Crystal  Symmetry  Case  Functional  Result  measured
SrLuCuS3  Cmcm  -  r2SCAN+rVV10  volume 20.8 Å³ per atom  volume = 21.15 Å³/atom (298 K, diffraction)
CaLaAl3O7  P21  (100) surface  DFT (r2SCAN)  surface energy 1.36 J/m²  -
TiPtGa  P63/mmc, #194  -  DFT (r2SCAN)  density 11.32 g/cm³; energy above competing phases 17 meV/atom; cohesive energy 5.29 eV/atom; states at Fermi level 0.43 per eV per atom  -
Cd4ZnS5  P63mc, #186  -  DFT (r2SCAN)  electronic permittivity by r2SCAN 5.43  -
Ra2LaAsO6  Fm-3m, #225  -  DFT (PBEsol)  volume 15.1 Å³ per atom  -
Y5Pb3  P63/mcm, #193  -  revTPSS  formation energy -0.66 eV per atom  formation enthalpy = -519 kJ/mol (give or take 0.037, by direct synthesis calorimetry)
Li2TcI6  R-3, #148  -  r2SCAN+rVV10  magnetic moment 0.00 μB per atom  -
GaAl4As5  Imm2, #44  -  DFT (r2SCAN)  bulk modulus 75 GPa  -
BiAsTe3  P21/m, #11  -  r2SCAN+rVV10  shear modulus 14 GPa; Young's modulus 37 GPa  -
SrHgHf7O16  R3  -  PBE0  formation energy -3.31 eV per atom  -
RbBaP  Pnma, #62  -  hybrid DFT (HSE06)  volume 37.1 Å³ per atom  -
LiCa4B3N6(100) surface  Im-3m, #229  -  DFT (r2SCAN)  ionization energy 2.36 eV  -
brezinaite (Cr3S4)  C2/m, #12  (20-1) slab  DFT (r2SCAN)  work function 4.73 eV  -
TlAuO2  R-3m, #166  -  DFT (r2SCAN)  highest zone-centre line's slope with pressure 6.66 cm⁻¹ per GPa; highest zone-centre line's Grüneisen parameter 1.18; highest Raman-active line's slope with pressure 6.66 cm⁻¹ per GPa; least Grüneisen parameter of a zone-centre line above 50 cm⁻¹ 0.40; bulk modulus under hydrostatic pressure 100 GPa; highest vibration at Γ, without the longitudinal shift 563 cm⁻¹  -
TcIr8  I4/mmm, #139  -  r2SCAN+rVV10  elongation of the equilibrium shape 1.03; flatness of the equilibrium shape 1; share of the equilibrium shape on its main form of face 58 %; mean surface energy of the equilibrium shape 3.29 J/m²; formation energy of a 5 nm particle 0.265 eV per atom; sphericity of the equilibrium shape 0.94  -
Ti3Si  P63/mmc, #194  -  DFT (r2SCAN)  density 4.61 g/cm³; energy above competing phases 59 meV/atom; cohesive energy 5.14 eV/atom; states at Fermi level 0.82 per eV per atom  -
AgCd2InS4  Pmn21, #31  -  DFT (r2SCAN)  calculated band gap 1.25 eV  -
Bi8HgGe7Se20  P3m1  -  DFT-LDA  formation energy -0.29 eV per atom  -
Y6MnTe2  P-62m, #189  -  DFT (r2SCAN)  formation energy -0.71 eV per atom  -
Zr4GaC3  P63/mmc, #194  -  DFT (PBEsol)  bulk modulus 170 GPa  -
silver metasilicate  P212121, #19  -  DFT (r2SCAN)  electronic permittivity by r2SCAN 4.34  -
In2GeSe2  P-3m1, #164  -  r2SCAN+rVV10  shear modulus 18 GPa; Young's modulus 45 GPa  -
Ag2GaAlO4  P-3m1  -  hybrid DFT (HSE06)  mass that the first step gives off as O2 2.1 %  -
Ti2Si  I4/mcm  (111) surface  DFT (PBEsol)  work function 3.97 eV  -
PrIr2Ga2  P4/nmm, #129  -  DFT (r2SCAN)  density 11.83 g/cm³; energy above competing phases -15 meV/atom; states at Fermi level 0.41 per eV per atom  -
Pr6Zn5  I4/mmm, #139  -  DFT (r2SCAN)  bulk modulus 49 GPa  -
GaTaO3  C2/m, #12  -  DFT (r2SCAN)  volume 17.1 Å³ per atom  -
ilmenite-type lithium metaarsenate  -  -  hybrid DFT (HSE06)  volume 9.5 Å³ per atom  volume = 9.48 Å³/atom (diffraction)
Bi6WO12  R-3, #148  -  r2SCAN+rVV10  formation energy -1.59 eV per atom  -
Mg3Hg2Se5  I-4m2  -  hybrid DFT (HSE06)  calculated least direct gap 1.45 eV; calculated band gap with spin-orbit coupling 1.35 eV  -
arsenic pentaselenide  Fdd2, #43  -  DFT (r2SCAN)  density 3.88 g/cm³; energy above competing phases 30 meV/atom; cohesive energy 2.70 eV/atom  As2Se5 (amorphous, glass): density = 4.53 g/cm³
α-tetraarsenic tetrasulfide  -  -  r2SCAN+rVV10  bulk modulus 13 GPa  bulk modulus = 8.1 GPa (energy-dispersive X-ray diffraction)